Within an estimate of Ce³⁺'s light (r2SCAN+U ΔSCF and a learned potential's force constants), CaLu$_{2}$O$_{4}$ (Pnma) is found to have an estimated Stokes shift for trivalent cerium of 0.38 eV and a predicted full width at half maximum of each of the two Ce³⁺ emission sub-bands at 300 K of 244 meV.

Within an estimate of Ce³⁺'s light (r2SCAN+U ΔSCF and a learned potential's force constants), CaY$_{2}$O$_{4}$ (Fd-3m) is found to have an estimated Stokes shift for trivalent cerium of 0.31 eV and a predicted full width at half maximum of each of the two Ce³⁺ emission sub-bands at 300 K of 235 meV.

Within an estimate of Ce³⁺'s light (r2SCAN+U ΔSCF and a learned potential's force constants), orthorhombic barium disilicate is found to have an estimated Stokes shift for trivalent cerium of 0.23 eV and a predicted full width at half maximum of each of the two Ce³⁺ emission sub-bands at 300 K of 192 meV.

Ca$_{5}$(AsO$_{4}$)$_{3}$Cl (P6$_{3}$) was studied in an estimate of Ce³⁺'s light (r2SCAN+U ΔSCF and a learned potential's force constants), where its estimated Stokes shift for trivalent cerium equals 0.45 eV and its predicted full width at half maximum of each of the two Ce³⁺ emission sub-bands at 300 K equals 266 meV.

Within an estimate of Ce³⁺'s light (r2SCAN+U ΔSCF and a learned potential's force constants), Sr$_{3}$(BO$_{3}$)$_{2}$ (strontium orthoborate) (R-3c) is found to have an estimated Stokes shift for trivalent cerium of 0.34 eV and a predicted full width at half maximum of each of the two Ce³⁺ emission sub-bands at 300 K of 231 meV.

Within an estimate of Ce³⁺'s light (r2SCAN+U ΔSCF and a learned potential's force constants), La$_{3}$AcO$_{4}$Cl$_{4}$ (Pmm2) is found to have an estimated Stokes shift for trivalent cerium of 0.70 eV and a predicted full width at half maximum of each of the two Ce³⁺ emission sub-bands at 300 K of 331 meV.

Within an estimate of Ce³⁺'s light (r2SCAN+U ΔSCF and a learned potential's force constants), Sr$_{2}$(PO$_{4}$)I (P2$_{1}$/c) is found to have an estimated Stokes shift for trivalent cerium of 0.15 eV and a predicted full width at half maximum of each of the two Ce³⁺ emission sub-bands at 300 K of 155 meV.

Within an estimate of Ce³⁺'s light (PBEsol ΔSCF and a learned potential's force constants), Y$_{2}$ZrO$_{5}$ (C2/c) (remark: in a strongly distorted host) is found to have an estimated Stokes shift for trivalent cerium of 0.28 eV and a predicted full width at half maximum of each of the two Ce³⁺ emission sub-bands at 300 K of 222 meV.

Within an estimate of Ce³⁺'s light (r2SCAN+U ΔSCF and a learned potential's force constants), Ba$_{2}$MgO$_{3}$ (C2/c) is found to have an estimated Stokes shift for trivalent cerium of 0.49 eV and a predicted full width at half maximum of each of the two Ce³⁺ emission sub-bands at 300 K of 279 meV.

BaAl$_{2}$O(BO$_{3}$)$_{2}$ (R32) was studied in an estimate of Ce³⁺'s light (r2SCAN+U ΔSCF and a learned potential's force constants), where its estimated Stokes shift for trivalent cerium equals 0.11 eV and its predicted full width at half maximum of each of the two Ce³⁺ emission sub-bands at 300 K equals 136 meV.

Within an estimate of Ce³⁺'s light (PBEsol ΔSCF and a learned potential's force constants), TlSrVO$_{4}$ (P2$_{1}$2$_{1}$2$_{1}$) is found to have an estimated Stokes shift for trivalent cerium of 0.76 eV and a predicted full width at half maximum of each of the two Ce³⁺ emission sub-bands at 300 K of 362 meV.

Within an estimate of Ce³⁺'s light (r2SCAN+U ΔSCF and a learned potential's force constants), CaY$_{2}$BeO$_{5}$ (P2$_{1}$/c) is found to have an estimated Stokes shift for trivalent cerium of 0.69 eV and a predicted full width at half maximum of each of the two Ce³⁺ emission sub-bands at 300 K of 335 meV.

NaGdO$_{2}$ (I4$_{1}$/amd) was studied in an estimate of Ce³⁺'s light (PBEsol ΔSCF and a learned potential's force constants), where its estimated Stokes shift for trivalent cerium equals 0.26 eV and its predicted full width at half maximum of each of the two Ce³⁺ emission sub-bands at 300 K equals 211 meV.

Within an estimate of Ce³⁺'s light (r2SCAN+U ΔSCF and a learned potential's force constants), SrGaTaO$_{5}$ (C2/c) is found to have an estimated Stokes shift for trivalent cerium of 0.44 eV and a predicted full width at half maximum of each of the two Ce³⁺ emission sub-bands at 300 K of 278 meV.

KNa₂GdBr₆ (R3) was studied in an estimate of Ce³⁺'s light (r2SCAN+U ΔSCF and a learned potential's force constants), where its estimated Stokes shift for trivalent cerium equals 0.10 eV and its predicted full width at half maximum of each of the two Ce³⁺ emission sub-bands at 300 K equals 123 meV.

K₃GdBr₃Cl₃ (R3) was studied in an estimate of Ce³⁺'s light (r2SCAN+U ΔSCF and a learned potential's force constants), where its estimated Stokes shift for trivalent cerium equals 0.14 eV and its predicted full width at half maximum of each of the two Ce³⁺ emission sub-bands at 300 K equals 145 meV.